DFT results

tetragonal FeGa3Mn2 (space group P4/mmm, tetragonal) was studied in DFT (LDA), where its net magnetization equals 0.36 μB/atom. FeCl2F6 (space group R-3) (at 1.5 GPa) was studied in r2SCAN+D3(BJ), where its net magnetization equals 0.22 μB/atom. Within DFT-HSE06, tetragonal Cr2GdGe2 (space group I4/mmm, tetragonal) is found to have a net magnetization of 1.42 μB/atom. Within DFT-PBEsol, tetragonal CoPd9Sn2 (space group P4/mmm, tetragonal) is found to have a net magnetization of 0.29 μB/atom. Within mBEEF, hexagonal Fe3Sn (space group P63/mmc, hexagonal) is found to have a net magnetization of 1.86 μB/atom. Measurements on it find a net moment of 1.7 μB/atom (at 2 K, by SQUID magnetometry, on a single crystal). Within DFT-HSE06, EuCu2Al (space group R-3m) is found to have a net magnetization of 1.84 μB/atom. Within DFT-PBEsol, tetragonal CrCuGa2Ir2Ti2 (space group P-4m2, tetragonal) (ε_[100] = +0.5%, uniaxial) is found to have a net magnetization of 0.15 μB/atom. Within OFR2, MnFe11Ir4 (space group Pm-3m) (+1.6% biaxial strain in the (001) plane) is found to have a net magnetization of 2.23 μB/atom. rhombohedral C5CrMo2Zr2 (space group R3m, rhombohedral) was studied in DFT-r2SCAN, where its net magnetization equals 0.20 μB/atom. Within DFT-PBEsol, orthorhombic Mn3O4Sr (space group Cmmm, orthorhombic) is found to have a net magnetization of 1.27 μB/atom. tetragonal CuMn2Ni2Pd (space group I4/mmm, tetragonal) (I4/mmm-ordered, unlike-pair fraction 56%) was studied in DFT-PBEsol, where its net magnetization equals 1.44 μB/atom. tetragonal GaPu (space group I4/mmm, tetragonal) (under uniaxial strain of +2.25% in the [110] direction, other dimensions fixed) was studied in DFT-PBEsol, where its net magnetization equals 2.71 μB/atom. Within GAM, L12 GeMn3 (space group Pm-3m, cubic) (biaxial ε_∥ = +0.8%, (111) plane) is found to have a net magnetization of 2.79 μB/atom. In the lab, unstrained GeMn3 (D0_22, I4/mmm) shows a saturation moment per atom of 0.23 μB (298 K, composition Mn3.4Ge). FeCoPdNi (space group P2/m) (+1% biaxial strain in the (001) plane) was studied in DFT-PBEsol, where its net magnetization equals 1.38 μB/atom. Experiment gives unstrained Fe0.25Co0.25Ni0.25Pd0.25 (alloy, Fm-3m) a saturation moment per atom of 1.458 μB (50 K, isothermal magnetization curve). epsilon-cobalt metal (space group P4132, cubic) (biaxial ε_∥ = -2.4%, (001) plane) was studied in HISS (remark: doubtful: the cells may be in different spin or electronic states, so their differences needn't come from the stated change), where its net magnetization equals 1.84 μB/atom. Experiment gives unstrained Co (P63/mmc) a saturation moment per atom of 1.7 μB (bulk). Within DFT (LDA), tetragonal AgCo2Ni (space group P4/mmm, tetragonal) is found to have a net magnetization of 0.97 μB/atom. Within DFT-HSE06, trigonal BFe6N2 (space group P-31m, trigonal) (at 15 gigapascals) is found to have a net magnetization of 1.76 μB/atom. Within mBJ, α-oxygen (O) (at 3 gigapascals) is found to have a net magnetization of 1.00 μB/atom. Within DFT-r2SCAN, orthorhombic NiPt5 (space group Cmmm, orthorhombic) is found to have a net magnetization of 0.36 μB/atom. Within DFT-PBEsol, hexagonal In3Nd3Pt2 (space group P-62m, hexagonal) is found to have a net magnetization of 1.27 μB/atom. Within DFT-HSE06, monoclinic CrMoSb4 (space group Cm, monoclinic) is found to have a net magnetization of 0.00 μB/atom. Within WC, tetragonal Ca2FeMoO6 (space group I4/m, tetragonal) (in the Sr2FeMoO6 lattice) is found to have a net magnetization of 0.40 μB/atom. In the lab, unstrained Ca2FeMoO6 (monoclinic double perovskite, P21/c) shows a saturation moment per atom of 0.37 μB (ceramic, SQUID magnetometry). CoAg7 (space group I4/mmm) was studied in DFT-HSE06, where its net magnetization equals 0.00 μB/atom. orthorhombic B4CoNi7 (space group Amm2, orthorhombic) was studied in DFT-r2SCAN, where its net magnetization equals 0.12 μB/atom. Fe3B (space group Pnma) was studied in DFT-HSE06, where its net magnetization equals 1.97 μB/atom. CaFeIrGe2 (space group I-4m2) was studied in BLYP, where its net magnetization equals 0.18 μB/atom. Within DFT-r2SCAN, tetragonal CoCuRuTi3 (space group I4/mmm, tetragonal) (I4/mmm-ordered, unlike-pair fraction 100%) is found to have a net magnetization of 0.08 μB/atom. RbCaVI2Cl4 (space group C2) (spins ferromagnetic) was studied in DFT-HSE06, where its net magnetization equals 0.22 μB/atom. trigonal BaCo4O8Sr (space group P-3, trigonal) (ε_[0001] = +1.5%, uniaxial) was studied in DFT-PBEsol, where its net magnetization equals 0.00 μB/atom. tetragonal Al3Co4Ti (space group I4/mmm, tetragonal) (at 9 gigapascals) was studied in PBEsol+SOC, where its net magnetization equals 0.07 μB/atom. Within DFT-PBEsol, tetragonal In3MnNi2 (space group P4/mmm, tetragonal) (at 3 gigapascals) is found to have a net magnetization of 0.00 μB/atom. Fe (space group Fm-3m) (+3.6% shear strain between [001] and [110]) was studied in rVV10, where its net magnetization equals 0.89 μB/atom. In the lab, unstrained Fe (bcc, Im-3m) shows a saturation moment per atom of 2.2 μB.